Q: What does PBEsol give for SrCaPbTiO₆ (space group I4̄)?
A: The ρ_calc is 6.230 g cm⁻³, the mean nearest-neighbor separation is 2.077 Å, the lattice parameter a is 5.589 Å, the c is 8.170 Å, the average distance d_avg from Sr to the 8 nearest atoms is 2.688 Å and the average distance d_avg from Ca to the 8 nearest atoms is 2.605 Å.

Task: estimate the MACE-MPA-0 (machine-learned potential) result for Y₂SiGeO₇ (space group Cm).
Answer: shear modulus (VRH average) 50.30 GPa, Young's modulus (Voigt–Reuss–Hill average) 133.3 GPa, Γ-point frequency of the computational cell's topmost phonon branch 957.4 1/cm and energy relative to the composition-weighted average of Y₂Si₂O₇ and Y₂Ge₂O₇ in their C2/m forms 4.337 meV atom⁻¹

Q: What does PBEsol give for the P(O) defect (1-fold site) in CSiO₄ (space group I4₁md) (on 1 of 16 sublattice sites)?
A: The substitutional energy is 6.59 eV.

Task: estimate the r2SCAN result for ordered W₀.₇₅Mo₀.₂₅Se₂ (space group Pmm2).
Answer: calculated largest spacing between adjacent energy levels near the Fermi level 0.932 eV and calculated electronic gap between occupied and empty levels 0.932 eV

Task: estimate the PBE+D3(BJ) result for an ultrathin sheet of ordered PtS₀.₅SeTe₀.₅ (space group P3m1) (thickness of 2 layers).
Answer: cleavage energy 0.85 J m-2

Task: estimate the r2SCAN result for La₂YNbO₇ (space group Ama2).
Answer: volume 14.3 Å³ per atom

Task: estimate the PBEsol result for the (11-20) surface of TaWC (space group P3m1) (6.1 Å film).
Answer: mean nearest-neighbor separation 2.084 Å, separation of the film's two opposite outermost atomic planes 4.654 Å and shortest nearest-neighbor distance 2.035 Å

Q: What does PBE give for an ultrathin sheet of ordered Hf₀.₂₅Zr₀.₇₅SeTe (remark: doubtful: the cell and its end members may not have kept one structure)?
A: The mixing enthalpy ΔH_mix with respect to HfSeTe and ZrSeTe in the same 2D structure is -0.339 meV atom⁻¹.

Task: estimate the SevenNet-0 (machine-learned potential) result for IrPtAu2 (space group P-6m2).
Answer: volume 16.3 Å³ per atom

Task: estimate the HSE06@PBE result for CdAs(010) surface (space group Pbca) (3.9 Å thin film).
Answer: conduction band minimum below the vacuum level 3.53 eV

Task: estimate the PBE result for Ni₂HgSi (space group P4/mmm).
Answer: lattice parameter a 2.853 Å, c 6.672 Å, ρ_calc 10.58 g cm⁻³, mean nearest-neighbor separation 2.501 Å and shortest nearest-neighbor distance 2.384 Å

Task: estimate the PBEsol result for Gd₂O₂Se(101) surface (space group I4/mmm) (7.3 Å thin film).
Answer: E_vac − E_VBM 4.34 eV

Task: estimate the PBEsol result for the neutral V(Si) defect (8-fold site) in LaMg₄Si₃ (space group P4/mmm) (supercell size: 32 atoms, reference: pure elements).
Answer: ΔEf 1.15 eV

Q: What does PBE+D3(BJ) give for VSnS₄ (space group P2/m) (remark: doubtful: the cell's symmetry or starting geometry may have kept it from a lower structure)?
A: The mean nearest-neighbor separation is 2.407 Å and the mean interlayer distance is 5.418 Å.

Task: estimate the r2SCAN result for the Pt(Ir) defect in Ru₅Ir (space group R32) (on 1 of 4 sublattice sites).
Answer: lattice parameter a 4.703 Å, c 12.87 Å, average bond length at the dopant site (12 nearest neighbors) 2.700 Å and volumetric strain based on volume per atom 0.282 %

Q: What does PBE give for the neutral V(Ga) defect in ordered In₀.₅Ga₀.₂₅Al₀.₂₅N (space group P3m1) (supercell of 32 atoms)?
A: The mean radial displacement of the defect's first coordination shell (positive outward) is 0.292 Å and the largest displacement magnitude among host-lattice atoms is 0.354 Å.

Q: What does Stillinger-Weber (force field) give for ordered Hg₀.₅Zn₀.₅S (space group P3m1)?
A: The bulk modulus is 87 GPa.

Q: What does SevenNet-0 (machine-learned potential) give for In₅Al₂As₅Sb₂ (space group R3m)?
A: The bulk modulus is 44 GPa.

Q: What does PBE give for Mg₄PBr₅(101̄0) surface (space group P6̄2m) (13.6 Å thin film)?
A: The E_vac − E_VBM is 5.62 eV.

Task: estimate the MACE-MPA-0 (machine-learned potential) result for the neutral V(Hf) defect in C15 HfZn₂ (Zn-rich environment, 24 atoms per supercell).
Answer: ΔEf 1.24 eV

Q: What does PBE give for Ni₂GaAs(010) surface (space group Pmc2₁) (17.4 Å thin film)?
A: The mean nearest-neighbor separation is 2.347 Å, the separation of the film's two opposite outermost atomic planes is 15.71 Å and the shortest nearest-neighbor distance is 2.251 Å.

Task: estimate the PBEsol result for the Li(Mg) defect in a sheet of MgH₂O₂ (on 1 of 7 sublattice sites).
Answer: calculated largest spacing between adjacent energy levels near the Fermi level 3.226 eV and calculated electronic gap between occupied and empty levels 0.000 eV

Task: estimate the PBEsol result for the neutral V(I) defect (next to 3 Mg) in a sheet of CaMg₂I₆ (supercell of 27 atoms).
Answer: E_vac − E_VBM 3.94 eV

Q: What does PBEsol+D3 give for orthorhombic MgSiN₂(100) surface (space group Pna2₁) (7.9 Å thin film)?
A: The calculated minimum direct energy gap is 2.332 eV.
As measured, MgSiN2 (Pna21) has a smallest direct gap of 6.35 eV (film, optical transmittance).

Task: estimate the PET-OMat-S (machine-learned potential) result for CrPtTe2 (space group P-3m1).
Answer: volume 21.9 Å³ per atom

Task: estimate the MACE-MPA-0 (machine-learned potential) result for In₂O₃ (space group C2/m).
Answer: volume 14.6 Å³ per atom
In experiments on In2O3 (R-3c), the volume is 12.61 Å³/atom (diffraction).

Q: What does optB88-vdW give for an ultrathin sheet of 3R-WS₂ (thickness of 3 layers)?
A: The hole effective mass mh* harmonically averaged over directions is 0.712 m_e.

Task: estimate the PBEsol result for o-HfO₂(100) surface (space group Pca2₁) (5.2 Å thin film).
Answer: mean nearest-neighbor separation 1.986 Å, separation of the film's two opposite outermost atomic planes 4.475 Å and shortest nearest-neighbor distance 1.980 Å

Q: What does PBEsol give for the S(P) defect (next to 6 Nb) in ordered Ta₀.₂₅Nb₀.₇₅As₀.₅P₀.₅ (space group Cm) (25% S-doped)?
A: The lattice parameter a is 11.95 Å, the cell parameter along the b axis is 3.346 Å, the c is 6.789 Å, the average bond length at the dopant site (6 nearest neighbors) is 2.525 Å and the volumetric strain based on volume per atom is -0.328 %.

Task: estimate the PBEsol result for ordered Zr₀.₅Ti₀.₅Si(110) surface (space group Pmn2₁) (9.7 Å thin film).
Answer: surface energy 2.09 J m-2

Task: estimate the PBE result for Ti(101̄0) surface (space group P6/mmm) (5.1 Å thin film).
Answer: E_vac − EF 3.64 eV
In experiments on Ti (P63/mmc), the work function is 4.3 eV (typical literature value).

Task: estimate the PET-OMAD-S (machine-learned potential) result for an ultrathin sheet of rhombohedral graphite (C) (thickness of 4 layers) (remark: doubtful: it includes the strain energy of another functional's geometry).
Answer: cleavage energy -0.04 J m-2